Computed values

Task: estimate the r2SCAN meta-GGA result for CaBi2V2O9 in No. 41.
Answer: theoretical gap between filled and empty bands at the mesh's k-points, which can be wider than the band gap (0 if under 0.1 eV) 2.10 eV

Task: estimate the SevenNet-0 (machine-learned potential) result for Sr2TiNbO6 in No. 123.
Answer: bulk modulus 165 GPa

Q: What does DFT (PBE) give for beta-stannous fluoride in No. 19?
A: The mean electron mass is 0.66 m_e.

Task: estimate the r2SCAN meta-GGA result for Ba2Li2CS in P-6m2 (remark: doubtful).
Answer: hole mass (harmonic mean over directions) 3.006 m_e

Task: estimate the PBE+D3(BJ) result for LiNaO in No. 129 (under biaxial strain of -2.4% in the (001) plane).
Answer: energy relative to the unstrained cell 4.951 meV/atom and mean in-plane stress, positive in tension -3.500 GPa

Q: What does DFT-LDA give for Ga2AlSbAs2 in No. 156 (remark: without LO-TO splitting)?
A: The top optical phonon is 369 cm-1.

Q: What does WC give for hcp iridium in No. 194 (under 20 GPa) (remark: doubtful)?
A: The mean Fermi velocity is 5.667 10⁵ m/s.

Q: What does DFT (PBEsol) give for lithium orthovanadate (Li3VO4) in No. 62?
A: The energy of formation is -2.43 eV/atom.

Q: What does r2SCAN meta-GGA give for Zr3N2O3 in Cmc21 (-2.25% biaxial strain in the (001) plane, other dimensions held)?
A: The mean in-plane stress, positive in tension is -11.49 GPa.

Task: estimate the GFN1-xTB (tight binding) result for NbRu3O8 in No. 148.
Answer: bulk modulus 145 GPa

Task: estimate the PET-OMAD-S (machine-learned potential) result for Ti2TaNbSi2Ge2 in No. 25 (under biaxial strain of -1% in the (010) plane).
Answer: energy relative to the unstrained cell 3.458 meV/atom and mean in-plane stress, positive in tension -3.671 GPa

Q: What does DFT (PBEsol) give for Cu2ZrP2 in No. 164 (under biaxial strain of +1.6% in the (0001) plane)?
A: The lattice constant a is 3.842 Å, the lattice constant c is 6.023 Å, the density is 6.046 g/cm³, the mean distance to the nearest neighbour is 2.378 Å, the shortest distance from Zr to its first shell of neighbours is 2.687 Å and the longest distance from Zr to its first shell of neighbours is 2.687 Å.

Experiment gives CdAs2O6 (P-31m) a volume of 10.91 Å³/atom (293 K, diffraction).
Task: estimate the DFT (PBE) result for cadmium metaarsenate (CdAs2O6) in No. 162.
Answer: volume 11.7 Å³/atom

Q: What does DFT (PBEsol) give for a nanosheet of arsenic (As) (uniaxial strain εyy = +1%, y in-plane and ⊥ shortest lattice vector) (remark: doubtful: the gap is so narrow that the bands may be inverted)?
A: The mean electron mass is 0.40 m_e.

Q: What does MACE-MPA-0 (machine-learned potential) give for SrCaTiZrO6 in F-43m?
A: The volume is 13.2 Å³/atom.

Q: What does PBEsol+U give for vanadium monoxide (VO) in No. 119 (in the unit cell of FeO)?
A: The net moment is 0.00 μB/atom.

Task: estimate the DFT (PBE) result for ZrSiC2 in P3m1.
Answer: hole mass (harmonic mean over directions) 0.805 m_e

Task: estimate the r2SCAN meta-GGA result for Zr3Al3C5 in No. 194 (under 6 GPa).
Answer: density of states within about 0.4 eV of the Fermi level 0.084 states/eV per atom

Q: What does DFT (PBEsol) give for ZrHfSiO6 in No. 3 (uniaxial strain ∥ [010]: +4.5%) (remark: doubtful)?
A: The hole mass (harmonic mean over directions) is 2.323 m_e.

Task: estimate the r2SCAN meta-GGA result for Sc4GaN5 in No. 166 (in the unit cell of Sc4InN5).
Answer: hole mass (harmonic mean over directions) 0.668 m_e

Q: What does r2SCAN+D3(BJ) give for TiSnS2Se2 in P3m1?
A: The mean electron mass is 0.69 m_e.

Task: estimate the DFT (PBE) result for Mg3Zn5O8 in No. 44 (under biaxial strain of +0.75% in the (010) plane).
Answer: theoretical smallest direct gap 1.596 eV

When unstrained SiO2 (P6222) is measured, the volume is 13.23 Å³/atom (diffraction).
Task: estimate the MACE-MPA-0 (machine-learned potential) result for beta-quartz silica (under biaxial strain of -0.75% in the (10-10) plane).
Answer: volume 13.9 Å³/atom

Q: What does DFT (PBEsol) give for YSc4In2N7 in No. 8 (uniaxial strain ∥ [010]: +1.2%)?
A: The longest distance from In to its first shell of neighbours is 2.385 Å and the mean transverse strain is -0.251 %.

Task: estimate the PBE0@PBE result for tungsten dinitride (WN2) in No. 194 (uniaxial strain ∥ [0001]: +1.2%).
Answer: theoretical band gap 2.45 eV

Task: estimate the SevenNet-l3i5 (machine-learned potential) result for GST (Ge2Sb2Te5) in No. 8 (under biaxial strain of +2% in the (001) plane).
Answer: volume 33.1 Å³/atom

Task: estimate the r2SCAN meta-GGA result for CuSnAlAs2 in Pmmm.
Answer: volume 22.5 Å³/atom

Task: estimate the DFT (PBEsol) result for LaFe2Si2 in No. 139.
Answer: density of states within about 0.2 eV of the Fermi level 0.722 states/eV per atom

Experiment gives NbAs2 (C2/m) a volume of 18.01 Å³/atom (295 K, diffraction).
Task: estimate the PBE+D3(BJ) result for niobium diarsenide (NbAs2) in No. 139.
Answer: volume 16.2 Å³/atom

As measured, unstrained ZnTe (F-43m) has an electronic permittivity of 7.28 (300 K).
Task: estimate the DFT (PBE) result for ZnTe in F-43m (+1.5% uniaxial strain along [110]) (remark: doubtful).
Answer: mean electronic relative permittivity 9.179

Task: estimate the DFT (PBEsol) result for LuScSi2O7 in No. 5 (under biaxial strain of +3.6% in the (100) plane) (remark: doubtful).
Answer: hole mass (harmonic mean over directions) 3.552 m_e

As measured, SrTiO3 (I4/mcm) has a volume of 11.84 Å³/atom (diffraction).
Task: estimate the r2SCAN meta-GGA result for antiferrodistortive strontium titanate.
Answer: volume 12.0 Å³/atom